{"compound": "ZnCd3S4", "space_group": "Amm2", "system": "ordered Ima2 structure", "method": "PET-MAD-S 1.6 (machine-learned potential)", "volume per atom [Å³/atom]": 24}
{"compound": "HfO2", "space_group": "Pca21", "system": "at 2.5 GPa", "method": "DFT (r2SCAN)", "volume per atom [Å³/atom]": 11, "lab value": "HfO2 (P21/c) at ambient pressure: volume 11.53 Å³/atom (diffraction)"}
{"compound": "WMo3S2Se6", "space_group": "Cm", "method": "GFN1-xTB (tight binding)", "remark": "doubtful: it relaxed to a cell whose proportions differ from the given one's by over 8%", "volume per atom [Å³/atom]": 19}
{"compound": "Cu2ZnSnS3Se", "space_group": "P1", "method": "DFT-PBEsol", "volume per atom [Å³/atom]": 20}
{"compound": "NbMoO5", "space_group": "Amm2", "system": "-0.75% biaxial strain in the (001) plane", "method": "CHGNet 0.3.0 (machine-learned potential)", "volume per atom [Å³/atom]": 14}
{"compound": "PbTeO3", "space_group": "P21/m", "system": "-2% uniaxial strain along [010]", "method": "SevenNet-0 (machine-learned potential)", "volume per atom [Å³/atom]": 18, "lab value": "unstrained PbTeO3 (C2/c): volume 17.46 Å³/atom (295 K, diffraction)"}
{"compound": "Ga2Al4SbAs5", "space_group": "P3m1", "method": "DFT-PBE", "volume per atom [Å³/atom]": 25}
{"compound": "Au3AgSn4", "space_group": "R3", "system": "(0001) in-plane biaxial strain of +1%", "method": "PET-OMAD-S (machine-learned potential)", "volume per atom [Å³/atom]": 21}
{"compound": "zinc-blende GeC", "space_group": "F-43m", "system": "-2% biaxial strain in the (001) plane", "method": "DFT-PBE", "volume per atom [Å³/atom]": 12}
{"compound": "TiNb2CN2", "space_group": "P3m1", "method": "DFT (r2SCAN)", "volume per atom [Å³/atom]": 11}
{"compound": "defect chalcopyrite mercury gallium telluride", "method": "MACE-MPA-0 (machine-learned potential)", "volume per atom [Å³/atom]": 34}
{"compound": "CoAuSn2", "space_group": "P-3m1", "method": "MACE-MPA-0 (machine-learned potential)", "volume per atom [Å³/atom]": 20}